We ran HSE06 hybrid DFT on AgSnGaF6 (P3) (+3% biaxial strain in the (0001) plane, other dimensions held) and found that its calculated E_gap is 4.93 eV.
In experiments on O2Os (P42/mnm), the volume is 10.75 Å³/atom (diffraction). When rutile O2Os is calculated with DFT (PBEsol), the cell volume per atom is 10.5 A^3/atom.
We ran AM05 on SrRh2As2 (I4/mmm) (+2.4% uniaxial strain along [001]) and found that its DOS near EF (about ±0.2 eV) is 0.555 states/eV per atom, its ΔE vs. the undeformed cell is 1.774 meV atom⁻¹ and its uniaxial stress (tension positive) is 1.254 GPa.
When AuKPRb (Ama2) is calculated with DFT-LDA, the electron band mass is 0.27 m₀.
We ran r2SCAN meta-GGA on Ir2PdZr (P4/mmm) (remark: without LO-TO splitting) and found that its highest phonon wavenumber at q = 0 (without LO–TO splitting) is 212 cm⁻¹.
When CFN2Y (Cmcm) is calculated with r2SCAN meta-GGA, the electron band mass is 0.58 m₀.
We ran r2SCAN meta-GGA on Mo3W5 (P4/mmm) and found that its phonon-limited basal-plane resistivity at room temperature is 5.600 μΩ cm, its e-ph resistivity at room temperature (I ∥ c) is 6.268 μΩ cm, its total EPC strength λ is 0.296 and its electronic MFP λe (T = 300 K) is 16.23 nm.
We ran DFT (PBEsol) on AgMgO6Se2 (C2/m) (+2.4% strain along the [100] axis, no transverse cell relaxation) and found that its softest optical mode frequency at q = 0 (negative if unstable) is 98.96 cm⁻¹.
We ran DFT-LDA on CrO2S3Sb2 (I4/mmm) and found that its magnetic moment is 0.35 μB per atom.
Experiment gives Cu2S3Si (Cc) a band gap of 2.56 eV (powder). When Cu2S3Si (Imm2) is calculated with OFR2, the calculated Eg^dir is 0.290 eV.
When MgS2TeZn2 (Imm2) (-1.6% uniaxial strain parallel to [100]) is calculated with PET-OMAD-S (machine-learned potential), the cell volume per atom is 23.0 A^3/atom.
When Ge7PbY4 (Cm) is calculated with optB88-vdW, the calculated E_gap is 0.00 eV.